First-principles data

24H-CdI2, sheet, 2 layers; PBE0@PBE; calculated energy gap 3.98 eV; vs lab value: bulk CdI2 (P63mc): band gap 3.47 eV (an indirect gap, at an unstated temperature, from the absorption edge)
ZrTiSnSe6, neutral Se vacancy (next to 1 Sn and 2 Zr) in a sheet, 27-atom cell; PBEsol; vertical distance between the top and bottom atoms 3.295 Å; mean outward relaxation of the nearest neighbours around the defect 0.403 Å; greatest distance moved by any host atom 0.550 Å
TiWC2 (P-6m2); r²SCAN; near-Fermi-level density of states (DOS, window half-width ≈ 0.4 eV) 0.375 states/eV per atom
Co3NiSi8 (Pm-3m), Ru substituting for Ni, 1 in 4; PBE; near-Fermi-level density of states (DOS, window half-width ≈ 0.4 eV) 0.327 states/eV per atom
SnSSe (P21/m), Sn-site Al (Al_Sn), 25% Al; r2SCAN+D3(BJ); unit-cell edge length a 5.776 Å; b-axis length 3.700 Å; c lattice constant 6.453 Å; mean dopant-site bond length (CN = 6) 2.521 Å; relative change in volume per atom -7.050 %
Hf2AgN3(11-20) slab (R-3m), 8.2 Å film; PET-OMAD-S (machine-learned potential); surface energy σ 2.00 J/m2
Pt2SnSe6 (R-3); PET-OMat-S (machine-learned potential) (remark: doubtful: it includes the strain energy of another functional's geometry); ΔE_f -0.37 eV per atom
AlInO3 (C2/m), neutral missing O atom (v_O) (site 1 of 3), 30-atom cell; PBEsol; greatest distance moved by any host atom 0.292 Å
Ge2Sb2S5 (P-3m1); LDA; electron effective mass m* 0.22 mₑ
ordered Cd0.5Hg0.5Te (P3m1), Hg-site Ga (Ga_Hg), 1 in 9; PET-MAD-S 1.6 (machine-learned potential); ΔE_sub -0.47 eV
wurtzite AlN (P63mc), (10-10) surface, 8.1 Å film; PBEsol+D3(BJ); ionization energy 5.70 eV; vs lab value: AlN (P63mc): ionisation energy 9.5 eV (air-exposed epitaxial film, unchanged after sputter and anneal, synchrotron ARUPS)
HfSeS (P3m1), Al substituting for Hf (site 1 of 2), 1 in 8; PBE+D3(BJ) (remark: doubtful); cell spin magnetic moment 0.254 μB; maximum spin magnetic moment on a single atom 0.020 μB
BiZnCu6 (P-6m2); AM05; near-Fermi-level density of states (DOS, window half-width ≈ 0.4 eV) 0.298 states/eV per atom
W4Ti(0001) slab (R-3m), 9.2 Å film; revPBE; near-Fermi-level density of states (DOS, window half-width ≈ 0.2 eV) 0.813 states/eV per atom
alpha-cristobalite SiO2(100) slab, 7.5 Å film; PBE+D3(BJ) (remark: doubtful: it includes the strain energy of another functional's geometry); surface energy σ 0.61 J/m2; vs lab value: SiO2 (phase not stated): mean surface energy 0.287 J/m² (surface free energy in vacuo)
TaGaC2(11-20) slab (R3m), 8.6 Å film; SCAN; E_vac − E_CBM 3.66 eV
chalcopyrite GaAgSe2 (I-42d); SCAN (remark: doubtful: it includes the strain energy of another functional's geometry); ΔE_f -0.48 eV per atom; vs lab value: formation enthalpy -239.4 kJ/mol (298 K, EMF)
GeSi2(001) slab (C2/c), 16.2 Å film, hydrogen-capped; HSE06@PBE; ionization energy 4.73 eV
Pd, neutral O at an interstitial site (O_i), 27-atom cell; PBEsol (remark: doubtful); near-Fermi-level density of states (DOS, window half-width ≈ 0.4 eV) 1.544 states/eV per atom
Cu3LiO2 (R-3m), neutral O self-interstitial (O_i), 24-atom cell; LDA; calculated max. energy gap near E_F 0.547 eV; calculated gap between the highest occupied and lowest unoccupied levels 0.068 eV
CdCl2-type NiCl2 (R-3m), sheet, 1 layer; PBE+D2; E_vac − E_CBM 5.41 eV
Ta3Ge2Si4 (C2), (001) surface, 6.7 Å film; PBE; average nearest-neighbor distance 2.606 Å; film thickness measured between the outermost atomic centers 4.855 Å; minimum interatomic distance 2.539 Å
ordered Cd0.5Zn0.5O (Cm), neutral Zn self-interstitial (Zn_i), under +3% of biaxial strain in the (10-10) plane (on the ordered crystal's own axes), 36-atom cell, from the pure elements; r²SCAN; formation energy 0.57 eV
β-Ge3N4 (P63/m), neutral missing Ge atom (v_Ge), 28-atom cell; PBE; cell spin magnetic moment 4 μB